First-principles data

We ran EAM (force field) on NiCu10Al3 [P3m1] and found that its B_0 is 83 GPa. When MnCo2Ge [Fm-3m] is calculated with MS-PBEl, the cell volume per atom is 11.4 Å3/atom. When ordered Hf1.5Zr3Ti1.5FeSe2 [P31m, #157] (6 GPa) is calculated with DFT-HSE06, the cell volume per atom is 17.4 Å3/atom. We ran PBEsol+D3(BJ) on Pu2Rh2In [P4/mbm, #127] and found that its cell volume per atom is 19.1 Å3/atom. When Ta3W2Si3 [Imm2] is calculated with PET-OMat-S (machine-learned potential), the heat of formation is -0.03 eV per atom. When MgNiGa [I4mm, #107] is calculated with MS0, the heat of formation is -0.29 eV per atom. We ran DFT-HSE06 on Sr2AgCuS2F2 [P-4m2, #115] and found that its energy at which optical absorption first reaches 10 per micrometre is 4.221 eV, its optical reflectance for 589 nm light is 14.39 %, its optical constant n at 589 nm is 2.223, its extinction coefficient at 589 nm is 0.000, its optical constant n at 193 nm is 2.247 and its extinction coefficient at 193 nm is 1.078. We ran rigid-ion Morse (force field) on BaSnO3 [R-3, #148] (15 GPa) and found that its cell volume per atom is 14.5 Å3/atom. Measurements on BaSnO3 (Pm-3m) at ambient pressure find a volume of 13.87 Å³/atom (diffraction). We ran SCAN+rVV10 on HfMo2Se2Te4 [P3m1, #156] (remark: doubtful: it includes the strain energy of another functional's geometry) and found that its heat of formation is -0.56 eV per atom. We ran DFT-PBEsol on TiNiSn [F-43m, #216] (lattice fixed to that of ZrNiSn) and found that its mean nearest-neighbour (NN) spacing is 2.628 angstrom and its mean Ti-site bond distance (CN = 4) is 2.628 angstrom. When Au8AgSn2 [C2/m, #12] (uniaxially strained by -1.5% along [100]) is calculated with SG4, the density of electronic states g(E) within roughly 0.4 eV on either side of the Fermi level is 0.296 states/eV per atom. We ran DFT-HSE06 on AgCuMgSiS4 [I-4, #82] and found that its mass density is 3.609 g cm⁻³, its mean nearest-neighbour (NN) spacing is 2.253 angstrom, its lattice parameter along the a axis is 5.471 angstrom, its c is 10.82 angstrom and its mean Mg-site bond distance (CN = 4) is 2.483 angstrom. When RbKHfCl6 [I-4, #82] is calculated with DFT (LDA), the effective mass of electrons is 1.93 m_e. We ran PET-OMAD-S (machine-learned potential) on Zr2V2C3 [C2/m, #12] and found that its heat of formation is -0.78 eV per atom. We ran WC on Ca2Si3O8 [C2/m, #12] and found that its effective mass of electrons is 0.49 m_e. We ran DFT-PBEsol on NaSr3Ta2O9 [P-3m1, #164] and found that its heat of formation is -2.75 eV per atom. We ran rVV10 on C6Al2Cl10N2Se4 [P-1, #2] and found that its cell volume per atom is 23.0 Å3/atom. When Zn3SiSe2F6 [P-3m1, #164] (lattice fixed to that of Zn3SiS2F6) is calculated with r2SCAN+D3(BJ), the theoretical band gap is 3.45 eV. We ran r2SCAN-L on Ru3Ag2Co7 [P3m1, #156] and found that its density of electronic states g(E) within roughly 0.4 eV on either side of the Fermi level is 0.945 states/eV per atom, its spin polarisation near the Fermi level is -33.32 % and its max. atomic spin moment m_s is 1.755 μB. When CdSnSSe [Pmm2] (at 2 GPa) is calculated with DFT-HSE06, the density of electronic states g(E) within roughly 0.2 eV on either side of the Fermi level is 0.125 states/eV per atom. When NbCo3Si5 [I-4m2, #119] is calculated with DFT-PBEsol, the lowest zone-center optical phonon frequency (negative if imaginary) is 126.7 cm^-1. When In7Te [Fm-3m, #225] (uniaxially strained by +1.6% along [111]) is calculated with PET-OMat-S (machine-learned potential), the ΔE vs. the undeformed cell is 0.674 meV/atom and the stress along the uniaxial loading direction (positive for tension) is 0.476 GPa. When C22H8S6 [P-1, #2] is calculated with rVV10, the lowest zone-center optical phonon frequency (negative if imaginary) is 25.95 cm^-1. When Ti6Al2O [P-3m1, #164] (9 GPa) is calculated with DFT-r2SCAN, the lattice parameter along the a axis is 5.672 angstrom, the c is 4.588 angstrom, the mass density is 4.640 g cm⁻³, the mean nearest-neighbour (NN) spacing is 2.224 angstrom, the minimum first-shell distance around Ti is 2.067 angstrom and the maximum first-shell bond length around titanium is 2.067 angstrom. When HfZr2Zn3 [I4/mmm, #139] (I4/mmm ordered phase, 67% dissimilar pairs) is calculated with PET-OMAD-S (machine-learned potential), the B_0 is 114 GPa. We ran r2SCAN-L on ordered SrS0.25Se0.75 [P4/mmm, #123] (remark: doubtful) and found that its effective mass of electrons is 0.42 m_e. When Cs3PoF [Pm-3m] is calculated with DFT (LDA), the theoretical lowest direct band-gap energy E_dir is 1.924 eV. We ran revPBE0 on Bi2O2Se [I4/mmm, #139] and found that its theoretical band gap is 1.86 eV. When YAuO2 [P6_3/mmc, #194] ([11-20] axis strained by +3%, remaining dimensions unchanged) is calculated with SCAN, the harmonic mean of the directional hole effective masses is 0.745 m_e, the ΔE vs. the undeformed cell is 7.755 meV/atom and the stress along the uniaxial loading direction (positive for tension) is 5.085 GPa. When tetragonal SrHfO3 (uniaxially strained by +1.5% along [110]) is calculated with DFT-HSE06, the theoretical band gap is 5.58 eV. Experimentally, unstrained SrHfO3 (cubic perovskite, Pm-3m) has a band gap of 6.1 eV. When Pt5PdTe12 [C2/m, #12] is calculated with r2SCAN+D3(BJ), the mean Te-site bond distance (CN = 3) is 2.691 angstrom. We ran HSE06+D3(BJ) on NbSeS [P-3m1, #164] (P-3m1 ordered phase, 25% dissimilar pairs) and found that its density of electronic states g(E) within roughly 0.4 eV on either side of the Fermi level is 0.442 states/eV per atom.